Simulation summary

Cr3Si-type Ti3Pt; PBE; D(E) averaged from about 0.4 eV below to about 0.4 eV above EF 1.133 states/eV per atom
2H-WS2; vdW-DF2; CBM effective mass 0.52 m₀
(001) TiGeSi surface [C2/c], 6.5 Å film; PBE; D(E) averaged from about 0.2 eV below to about 0.2 eV above EF 0.995 states/eV per atom
(10-10) Pb5Sb surface [R32], 6.9 Å film; LDA; workfunction 3.9 eV
(010) Ta2O5 surface [Cmmm], 6.6 Å film; PBEsol (remark: doubtful: it includes the strain energy of another functional's geometry); surface energy γ 0.8 J/m²
NbSnS4 [P2/m], sheet, 3 layers; PBE+D3(BJ); workfunction 5.7 eV
Ga6P3SbAs2 [Pm]; r2SCAN; enthalpy of formation -0.4 eV per atom
(11-20) CaMgSi surface [P-6m2], 4.6 Å film; PBEsol; D(E) averaged from about 0.2 eV below to about 0.2 eV above EF 0.605 states/eV per atom
NbMoSe3Te [P3m1]; LAK (remark: doubtful: the average over energy may be far from the value at the Fermi level itself, and can even change the other way); D(E) averaged from about 0.4 eV below to about 0.4 eV above EF 0.394 states/eV per atom
CdSiS3 [P3m1], sheet, 2 layers; PBEsol; density of states at the Fermi level 0.312 states/eV per atom
wurtzite AlN [P63mc], In substituting for Al, 1 in 18; PBEsol; energy of substitution 3.5 eV
ScAlO3 [R3c], substitutional Ga impurity at the Al site (Ga_Al), 1 in 8; PET-OMat-S (machine-learned potential); energy of substitution 3.1 eV
Na2Mg2SbAs [Pmma], substitutional Se impurity at the Sb site (Se_Sb), 1 in 4; PBEsol; a-axis lattice constant 6.341 Å; lattice constant b 6.353 Å; length of lattice vector c 7.343 Å; average bond length at the dopant site (9 nearest neighbors) 3.093 Å; change in cell volume per atom -0.883 %
Sb2Se2Te [R3m]; HSE06 (remark: doubtful: the step to a band edge, which was taken from another method's bands, may not hold here); computed VBM–CBM gap 0.3 eV
(10-10) BiPd surface [P63/mmc], 11.1 Å film; PBEsol; nearest-neighbor distance averaged over all atoms 2.786 Å; z_max − z_min of the slab's atomic positions 9.440 Å; minimum nearest-neighbour distance 2.777 Å
(110) MnFeCoNi surface [Pmm2], 4.0 Å film; MEAM (force field); surface energy γ 1.9 J/m²
HgZnSeTe [R3m], neutral antisite Te on the Zn sublattice (Te_Zn), 28-atom cell, from the pure elements; PBEsol (remark: doubtful); E_f 1.7 eV
(10-11) Ba2N surface [R-3m], 10.1 Å film; PBEsol; workfunction 2.1 eV
In2GaPAs2 [P1]; PBE; a-axis lattice constant 4.220 Å; lattice constant b 7.319 Å; length of lattice vector c 11.15 Å
RbCd4As3 [R-3m], C substituting for As (4-fold site), 8.33% C; r2SCAN; D(E) averaged from about 0.4 eV below to about 0.4 eV above EF 0.131 states/eV per atom
RhIrO4 [Cmmm]; revPBE (remark: doubtful: it includes the strain energy of another functional's geometry); enthalpy of formation -0.7 eV per atom
NbMoS4 [P-3m1], substitutional As impurity at the S site (As_S) (site 2 of 4), 12.5% As; PBE+D3(BJ); D(E) averaged from about 0.4 eV below to about 0.4 eV above EF 0.356 states/eV per atom
In2TeSe [Cm]; HSE06@PBE; computed VBM–CBM gap 0.8 eV
SnSSe [P3m1], sheet, 1 layer; HSE06; computed VBM–CBM gap 1.7 eV [measured: SnSSe (alloy, P-3m1): band gap 1.59 eV (nanostructure, diffuse reflectance)]
beta-ZrSi [Cmcm], (010) surface, 4.9 Å film; PBE; D(E) averaged from about 0.2 eV below to about 0.2 eV above EF 0.506 states/eV per atom
hexagonal Ni3Sn, neutral Sn vacancy (V_Sn), 24-atom cell; PBE; D(E) averaged from about 0.4 eV below to about 0.4 eV above EF 1.022 states/eV per atom; spin polarisation near the Fermi level -10.37 %; total spin moment per cell 1.302 Bohr magnetons; largest on-site spin moment 0.100 Bohr magnetons
Si2CGe [P3m1]; SCAN; D(E) averaged from about 0.2 eV below to about 0.2 eV above EF 0.229 states/eV per atom
ZrTi3N4 [Pm-3m]; PBEsol; D(E) averaged from about 0.4 eV below to about 0.4 eV above EF 0.412 states/eV per atom
(111) YB6 surface [Pm-3m], 7.0 Å film; r2SCAN; surface energy γ 1.4 J/m²
Hg2STe [P3m1], substitutional Ag impurity at the Hg site (Ag_Hg) (next to 1 S and 3 Te), 1 in 18; PET-OMat-S (machine-learned potential); energy of substitution 0.2 eV
Sn2GeSiO8 [Cmm2], substitutional In impurity at the Sn site (In_Sn) (site 2 of 2), 1 in 8; PBEsol; a-axis lattice constant 6.397 Å; lattice constant b 6.447 Å; length of lattice vector c 6.037 Å; average bond length at the dopant site (6 nearest neighbors) 2.114 Å; change in cell volume per atom 0.572 %
antifluorite Rb2S; B3LYP; computed max. energy gap near EF 3.366 eV; computed energy separation between the highest filled and lowest empty states 3.366 eV